cubic ZrCu4Sn [No. 216] was studied in r2SCAN, for the best-conducting or the mean polarisation, where its energy of the lowest-lying plasmon mode for the most conducting or the mean polarization equals 14.93 eV.
trigonal P2O3S2 [No. 150] was studied in r2SCAN+rVV10, where its volume per atom equals 19.7 Å³/atom. When P2O3S2 (I-4c2) is measured, the volume is 20.20 Å³/atom (diffraction).
Within an independent-particle absorption spectrum (r2SCAN, shifted to HSE06's gap), orthorhombic CsPb2Ta3O10 [No. 38] (gap: HSE06, wavelength: 589, thickness: 500) is found to have an Abbe number of 29.2.
ScAcO3 [R-3c] was studied in DFT (r2SCAN), where its volume per atom equals 13.9 Å³/atom.
rhombohedral TlCuSb2Te4 [No. 160] was studied in hybrid DFT (HSE06), where its computed direct band gap equals 0.72 eV.
rhombohedral NaNbMoO6 [No. 146] was studied in DFT (r2SCAN), where its calculated density equals 4.43 g cm⁻³, its E_compound − E_competing phases equals 50 meV atom⁻¹ and its energy of cohesion equals 5.78 eV per atom.
Within hybrid DFT (HSE06), Ag2Te [Cmcm] (no spin) is found to have a formation enthalpy of -0.14 eV per atom. Measurements on Ag2Te (P21/c) find a formation enthalpy of -36 kJ/mol (298.15 K).
Within DFT-PBE, cubic Na7Cd [No. 225] is found to have a volume per atom of 33.5 Å³/atom.
cubic MgCu [No. 221] was studied in DFT (r2SCAN), where its formation enthalpy equals -0.06 eV per atom.
ScZrS2 [P63/mmc] was studied in DFT (r2SCAN), where its magnetic moment equals 0.00 μB per atom.
tetragonal RbBa2SbS5 [No. 140] was studied in DFT (r2SCAN), where its calculated density equals 3.92 g cm⁻³, its E_compound − E_competing phases equals 91 meV atom⁻¹ and its energy of cohesion equals 3.88 eV per atom.
hexagonal NaPd2Zn3 [No. 191] was studied in DFT (r2SCAN), where its volume per atom equals 17.1 Å³/atom.